Calculations on In3GaTe2Se2 (No. 22) (+2% uniaxial strain along [001]) with r2SCAN yield a lattice parameter a of 7.005 Å, a cell length b of 11.53 Å, a lattice parameter c of 12.02 Å, a crystallographic density D_x of 5.658 g/cm³, an average nearest-neighbour interatomic distance of 2.888 Å and a shortest In–neighbor distance in the first coordination shell of 2.624 Å.
Calculations on Hf3ZrC4 (No. 166) (-0.75% uniaxial strain along [0001]) with PBE yield a lattice parameter a of 3.305 Å, a lattice parameter c of 32.09 Å, a crystallographic density D_x of 11.07 g/cm³, an average nearest-neighbour interatomic distance of 2.327 Å, a shortest C–neighbor distance in the first coordination shell of 2.323 Å and a longest C–neighbour distance in the first coordination sphere of 2.345 Å.
With PBEsol, we obtain for theta-dinickel silicide (No. 194) a lattice parameter a of 3.870 Å, a lattice parameter c of 4.913 Å, a crystallographic density D_x of 7.582 g/cm³ and an average nearest-neighbour interatomic distance of 2.308 Å. When Ni2Si (P63/mmc) is measured, a = 3.836, c = 4.948 Å (diffraction) and the density is 7.88 g/cm³ (θ, hexagonal, X-ray).
With PBE, we obtain for Fe3Ni3Si2 (No. 47) a lattice parameter a of 3.447 Å, a cell length b of 3.640 Å, a lattice parameter c of 7.113 Å, a crystallographic density D_x of 7.438 g/cm³, an average nearest-neighbour interatomic distance of 2.467 Å and a shortest Fe–neighbor distance in the first coordination shell of 2.458 Å.
With PBE+D3(BJ), we obtain for SbVSe4 (No. 187) (-2% biaxial strain in the (0001) plane) a lattice parameter a of 3.399 Å, a lattice parameter c of 13.01 Å, a crystallographic density D_x of 6.232 g/cm³, an average nearest-neighbour interatomic distance of 2.641 Å, a shortest Se–neighbor distance in the first coordination shell of 2.511 Å and a longest Se–neighbour distance in the first coordination sphere of 2.770 Å.
With PBE+D3(BJ), we obtain for Pt3SSe5 (R3) a lattice parameter a of 6.474 Å, a lattice parameter c of 14.44 Å, a crystallographic density D_x of 9.621 g/cm³, an average nearest-neighbour interatomic distance of 2.476 Å, a shortest Pt–neighbor distance in the first coordination shell of 2.422 Å and a longest Pt–neighbour distance in the first coordination sphere of 2.528 Å.
With PBEsol, we obtain for pyrargyrite (silver thioantimonite) a lattice parameter a of 10.64 Å, a lattice parameter c of 9.114 Å, a crystallographic density D_x of 6.042 g/cm³ and an average nearest-neighbour interatomic distance of 2.418 Å. Experiment gives it a = 11.052, c = 8.718 Å (pyrargyrite, 299 K, X-ray diffraction) and a density of 5.85 g/cm³ (pyrargyrite, pure mineral).
Calculations on a 2D form of Hf2Se3Te with PBEsol yield a lattice parameter a of 3.744 Å, a cell length b of 6.496 Å, an average nearest-neighbour interatomic distance of 2.682 Å, a vertical distance between the top and bottom atoms of 3.410 Å, a shortest Se–neighbor distance in the first coordination shell of 2.635 Å and a longest Se–neighbour distance in the first coordination sphere of 2.662 Å.
Calculations on CdI2-type MgI2 (P-3m1) (-1.2% biaxial strain in the (0001) plane) with PBE+D3(BJ) yield a lattice parameter a of 4.071 Å, a lattice parameter c of 6.871 Å, a crystallographic density D_x of 4.682 g/cm³, an average nearest-neighbour interatomic distance of 2.897 Å, a shortest I–neighbor distance in the first coordination shell of 2.897 Å and a longest I–neighbour distance in the first coordination sphere of 2.897 Å. Experiment gives unstrained MgI2 (C6, P-3m1) a density of 4.48 g/cm³. Experiment gives unstrained MgI2 (CdI2 type, P-3m1) a = 4.14, c = 6.9 Å.
With PBE+U, we obtain for Li2HgCrF7 (No. 46) a lattice parameter a of 11.12 Å, a cell length b of 6.656 Å and a lattice parameter c of 7.587 Å.
With LDA, we obtain for AlInO3 (No. 161) a lattice parameter a of 5.100 Å, a lattice parameter c of 13.19 Å, a crystallographic density D_x of 6.365 g/cm³ and an average nearest-neighbour interatomic distance of 1.916 Å.
Calculations on alpha-lead monoxide (No. 129) (-0.5% biaxial strain in the (001) plane) with rev-vdW-DF2 yield a lattice parameter a of 4.012 Å, a lattice parameter c of 5.080 Å, a crystallographic density D_x of 9.063 g/cm³, an average nearest-neighbour interatomic distance of 2.337 Å, a shortest O–neighbor distance in the first coordination shell of 2.337 Å and a longest O–neighbour distance in the first coordination sphere of 2.337 Å. When unstrained PbO (litharge, tetragonal, P4/nmm) is measured, the density is 9.14 g/cm³ (specific gravity). When unstrained PbO (α, tetragonal, P4/nmm) is measured, a = 3.97, c = 5.02 Å.
Calculations on TaW (Cmmm) (-1.5% uniaxial strain along [001]) with PBE yield a lattice parameter a of 3.258 Å, a cell length b of 4.641 Å, a lattice parameter c of 4.487 Å, a crystallographic density D_x of 17.86 g/cm³, an average nearest-neighbour interatomic distance of 2.773 Å and a shortest Ta–neighbor distance in the first coordination shell of 2.773 Å.
Calculations on Hf2ZrTi2N5 (No. 8) (+2.4% biaxial strain in the (010) plane) with PBE yield a lattice parameter a of 10.18 Å, a cell length b of 4.408 Å, a lattice parameter c of 7.208 Å, a crystallographic density D_x of 8.900 g/cm³, an average nearest-neighbour interatomic distance of 2.205 Å and a shortest N–neighbor distance in the first coordination shell of 2.204 Å.
Calculations on RuCoPtNi (No. 47) with PBEsol yield a lattice parameter a of 3.540 Å, a cell length b of 3.696 Å, a lattice parameter c of 3.785 Å, a crystallographic density D_x of 13.87 g/cm³ and an average nearest-neighbour interatomic distance of 2.559 Å.
Calculations on ZrPtS4 (No. 12) (-0.8% uniaxial strain along [001]) with rVV10 yield a lattice parameter a of 12.79 Å, a cell length b of 3.659 Å, a lattice parameter c of 5.981 Å, a crystallographic density D_x of 5.375 g/cm³, an average nearest-neighbour interatomic distance of 2.487 Å and a shortest Zr–neighbor distance in the first coordination shell of 2.575 Å.
With PBEsol, we obtain for anti-CdI2-type tantalum hemicarbide (-1% biaxial strain in the (0001) plane) a lattice parameter a of 3.067 Å, a lattice parameter c of 4.953 Å, a crystallographic density D_x of 15.39 g/cm³, an average nearest-neighbour interatomic distance of 2.171 Å, a shortest Ta–neighbor distance in the first coordination shell of 2.171 Å and a longest Ta–neighbour distance in the first coordination sphere of 2.171 Å. Measurements on unstrained Ta2C (P-3m1) find a = 3.106, c = 4.946 Å (293 K, diffraction) and a density of 15 g/cm³.
Calculations on Hg2STe (No. 115) (+1% uniaxial strain along [001]) with PBEsol yield a lattice parameter a of 4.377 Å, a lattice parameter c of 6.246 Å, a crystallographic density D_x of 7.785 g/cm³, an average nearest-neighbour interatomic distance of 2.644 Å, a shortest Hg–neighbor distance in the first coordination shell of 2.595 Å and a longest Hg–neighbour distance in the first coordination sphere of 2.788 Å.
Calculations on Ge6TeSe5 (No. 8) (+2.4% uniaxial strain along [001]) with PBEsol yield a lattice parameter a of 6.855 Å, a cell length b of 11.88 Å, a lattice parameter c of 7.021 Å, a crystallographic density D_x of 5.886 g/cm³, an average nearest-neighbour interatomic distance of 2.666 Å and a shortest Te–neighbor distance in the first coordination shell of 2.814 Å.
Calculations on zinc blende aluminum nitride (at 3 GPa) with PBE yield a lattice parameter a of 4.379 Å, a crystallographic density D_x of 3.242 g/cm³ and an average nearest-neighbour interatomic distance of 1.896 Å. As measured, AlN (hexagonal, P63mc) at ambient pressure has a density of 3.26 g/cm³ (theoretical). As measured, AlN (zincblende, F-43m) at ambient pressure has a = 4.38 Å (298 K).
Calculations on In2SbBi (No. 99) with PBE+D3(BJ) yield a lattice parameter a of 4.871 Å, a lattice parameter c of 4.805 Å, a crystallographic density D_x of 8.160 g/cm³ and an average nearest-neighbour interatomic distance of 3.073 Å.
Calculations on AgMnVO5 (No. 31) with PBE+U yield a lattice parameter a of 3.641 Å, a cell length b of 5.277 Å and a lattice parameter c of 11.63 Å.
Calculations on IrRh (No. 123) (-0.75% biaxial strain in the (001) plane) with PBE yield a lattice parameter a of 2.698 Å, a lattice parameter c of 3.880 Å, a crystallographic density D_x of 17.34 g/cm³, an average nearest-neighbour interatomic distance of 2.698 Å, a shortest Ir–neighbor distance in the first coordination shell of 2.698 Å and a longest Ir–neighbour distance in the first coordination sphere of 2.721 Å.
Calculations on ZnSiO3 (zinc metasilicate) (No. 72) (started as Ibam) with PBEsol yield a lattice parameter a of 9.352 Å, a cell length b of 10.91 Å, a lattice parameter c of 5.496 Å, a crystallographic density D_x of 3.352 g/cm³, an average nearest-neighbour interatomic distance of 1.689 Å and a shortest Zn–X distance (X any atom) of 1.937 Å. Experimentally, ZnSiO3 (amorphous) has a density of 3.86 g/cm³ (glass).
With PBEsol, we obtain for Li2Sn2O5 (No. 37) (+1.5% uniaxial strain along [010]) a lattice parameter a of 6.190 Å, a cell length b of 16.88 Å, a lattice parameter c of 5.208 Å, a crystallographic density D_x of 4.045 g/cm³, an average nearest-neighbour interatomic distance of 1.938 Å and a shortest Sn–neighbor distance in the first coordination shell of 1.912 Å.
Calculations on orthorhombic BTO (-1.6% biaxial strain in the (001) plane) with PBEsol yield a lattice parameter a of 3.891 Å, a cell length b of 5.564 Å, a lattice parameter c of 5.723 Å, a crystallographic density D_x of 6.250 g/cm³, an average nearest-neighbour interatomic distance of 2.066 Å and a shortest Ba–neighbor distance in the first coordination shell of 2.752 Å. Measurements on BaTiO3 (Amm2) find a = 3.99, b = 5.669, c = 5.682 Å (diffraction, on the paper's own axes). Measurements on unstrained BaTiO3 (P4mm) find a density of 6 g/cm³ (300 K).
Calculations on Ni2AuSn (Cmcm) with PBEsol yield a lattice parameter a of 6.066 Å, a cell length b of 8.781 Å, a lattice parameter c of 4.280 Å, a crystallographic density D_x of 12.62 g/cm³, an average nearest-neighbour interatomic distance of 2.588 Å and a shortest Ni–neighbor distance in the first coordination shell of 2.581 Å.
With PBEsol, we obtain for ScLaBiFeO6 (No. 146) (+0.8% biaxial strain in the (0001) plane) a lattice parameter a of 5.702 Å, a lattice parameter c of 13.71 Å, a crystallographic density D_x of 7.028 g/cm³, an average nearest-neighbour interatomic distance of 2.080 Å, a shortest O–neighbor distance in the first coordination shell of 1.948 Å and a longest O–neighbour distance in the first coordination sphere of 2.389 Å.
With PBEsol, we obtain for SnGe2SiO8 (Cmmm) a lattice parameter a of 6.235 Å, a cell length b of 6.347 Å, a lattice parameter c of 5.866 Å, a crystallographic density D_x of 6.010 g/cm³, an average nearest-neighbour interatomic distance of 1.861 Å and a shortest Si–neighbor distance in the first coordination shell of 1.780 Å.
Calculations on ThCo2Ge2 (P4/nmm) (spins ferromagnetic) with PBEsol yield a lattice parameter a of 4.083 Å, a lattice parameter c of 9.576 Å, a crystallographic density D_x of 10.30 g/cm³ and an average nearest-neighbour interatomic distance of 2.512 Å.
Calculations on Si5C3Ge2 (No. 119) (+3.6% uniaxial strain along [001]) with PBEsol yield a lattice parameter a of 3.267 Å, a lattice parameter c of 26.06 Å, a crystallographic density D_x of 3.842 g/cm³, an average nearest-neighbour interatomic distance of 2.017 Å, a shortest C–neighbor distance in the first coordination shell of 1.925 Å and a longest C–neighbour distance in the first coordination sphere of 1.950 Å.
Calculations on MoGa (No. 123) (at 3 GPa) with PBE yield a lattice parameter a of 2.715 Å, a lattice parameter c of 4.100 Å, a crystallographic density D_x of 9.105 g/cm³, an average nearest-neighbour interatomic distance of 2.715 Å and a mean distance between the molybdenum site and the 12 closest atoms of 2.777 Å.